r2SCAN+rVV10 predicts that As2Na2OTi2 [I4/mmm] has a lattice constant a of 4.055 Å and a cell length c of 15.121 Å. Measurements on As2Na2OTi2 (I4/mmm) find a = 4.07, c = 15.288 Å. revPBE+D3 gives CdMoTeO6 (cadmium telluromolybdate) [P-421m] (remark: D3 may have made this false) an enthalpy of formation of -1.46 eV/atom. DFT-HSE06 gives hcp Y [P63/mmc] a lattice constant a of 3.650 Å and a cell length c of 5.886 Å. Measurements on it find a = 3.647, c = 5.732 Å (hexagonal close packed, 298 K, average of several determinations). an optimally tuned hybrid with spin-orbit coupling gives F2S3SnSr2 [Pnma] (using the r²SCAN-relaxed structure) a computed direct gap Eg^dir of 4.09 eV. HSE06+D3 predicts that Ba2CuO6Te [C2/m] has an enthalpy of formation of -1.98 eV/atom. rVV10 gives BaMn2P2 [I4/mmm] a second-order elastic constant C33 of 118 GPa, a second-order elastic constant C44 of 47.2 GPa and a second-order elastic constant C66 of 77.0 GPa. DFT-HSE06 predicts that PrScO3 (praseodymium scandate) [Pnma] has a lattice constant a of 5.805 Å, a b-axis length of 8.041 Å and a cell length c of 5.606 Å. When it is measured, a = 5.78, b = 8.025, c = 5.608 Å (diffraction, on the paper's own axes). r2SCANh gives BiCdO2Cl [P21/m] a computed band gap of 4.12 eV.